When Sc2MnNi20C6 [Fm-3m] is calculated with DFT (PBE), the total magnetic moment per atom is 0.16 Bohr magnetons per atom.
We ran DFT (PBE) on IrCo2 [P3m1] (under an applied pressure of 6 GPa) and found that its total magnetic moment per atom is 0.00 Bohr magnetons per atom.
We ran SCAN on OsCo [Pm-3m] and found that its total magnetic moment per atom is 0.99 Bohr magnetons per atom.
As measured, CoPd3 (alloy, Fm-3m) at ambient pressure has a saturation moment per atom of 0.85 μB (magnetic induction). When CoPd3 [P-6m2] (at 2 GPa) is calculated with DFT (PBE), the total magnetic moment per atom is 0.67 Bohr magnetons per atom.
We ran DFT (PBEsol) on MnFe7B4 [Cmm2] ((001) biaxial strain, ε = +1.2%) and found that its total magnetic moment per atom is 1.04 Bohr magnetons per atom.
When Pb2CuWO6 [I4/m] is calculated with PW91 (remark: doubtful: the run may have ended in a false, metastable or unconverged electronic or spin state), the total magnetic moment per atom is 0.00 Bohr magnetons per atom.
We ran DFT (PBE) on MnNiCl4 [Cmmm] (+0.75% shear strain between [001] and [010]) and found that its total magnetic moment per atom is 0.50 Bohr magnetons per atom.
When MnTe [P6_3/mmc] ((11-20) biaxial strain, ε = +0.5%) is calculated with PBE+rVV10L, the total magnetic moment per atom is 0.00 Bohr magnetons per atom.
When VHfSSe3 [P3m1] (under uniaxial strain of -1% in the [11-20] direction) is calculated with PBE+D3(BJ), the total magnetic moment per atom is 0.17 Bohr magnetons per atom.
In the lab, CoPd (phase not stated) shows a saturation moment per atom of 1.16 μB. We ran DFT (PBE) on CoPd [R-3m] and found that its total magnetic moment per atom is 1.10 Bohr magnetons per atom.
Experiment gives Ni0.75Pt0.25 (alloy) a saturation moment per atom of 0.44 μB. We ran DFT (PBEsol) on PtNi3 [Pmmm] and found that its total magnetic moment per atom is 0.58 Bohr magnetons per atom.
When ordered PbMnP0.5As0.5 [Pmm2] is calculated with DFT (PBE), the total magnetic moment per atom is 0.00 Bohr magnetons per atom.
When Ta2RhCoAl4 [R-3m] (at 12 GPa) is calculated with WC, the total magnetic moment per atom is 0.48 Bohr magnetons per atom.
When Sr2CuTeO6 [I4/mmm] (using the Ba2CuTeO6 cell parameters) is calculated with r²SCAN+rVV10, the total magnetic moment per atom is 0.10 Bohr magnetons per atom.
Experiment gives Fe0.5Ni0.5 (alloy, Fm-3m) a saturation moment per atom of 1.65 μB (magnetisation). When FeNi [P-6m2] is calculated with PW91, the total magnetic moment per atom is 1.65 Bohr magnetons per atom.
We ran DFT (PBEsol) on VPtTe4 [P2/m] (under an applied pressure of 2 GPa) and found that its total magnetic moment per atom is 0.26 Bohr magnetons per atom.
We ran DFT (PBE) on Fe3CoB4 [Pc] and found that its total magnetic moment per atom is 0.53 Bohr magnetons per atom.
When AgLiMnS2 [I-4m2] is calculated with r2SCAN meta-GGA (remark: not the ground state), the total magnetic moment per atom is 0.99 Bohr magnetons per atom.
As measured, unstrained Fe0.5Co0.5 (Pm-3m) has a saturation moment per atom of 2.42 μB (magnetization). We ran DFT (PBE) on α′-CoFe ((001) biaxial strain, ε = +1%) and found that its total magnetic moment per atom is 2.27 Bohr magnetons per atom.
We ran HSE06 hybrid DFT on Li2FeCoO4 [I-4m2] and found that its total magnetic moment per atom is 0.62 Bohr magnetons per atom.
When Fe6NiPt [P4/mmm] is calculated with DFT (PBEsol), the total magnetic moment per atom is 2.11 Bohr magnetons per atom.
We ran DFT (PBEsol) on Ti3CrMo2N6 [P-6] ((0001) biaxial strain, ε = +1.5%) and found that its total magnetic moment per atom is 0.04 Bohr magnetons per atom.
When KCr3O8 [C2/m] (under uniaxial strain of +1% in the [001] direction) is calculated with DFT-LDA, the total magnetic moment per atom is 0.25 Bohr magnetons per atom.
When GdBi2O4I [P4/mmm] (under an applied pressure of 4 GPa) is calculated with DFT (PBEsol), the total magnetic moment per atom is 0.88 Bohr magnetons per atom.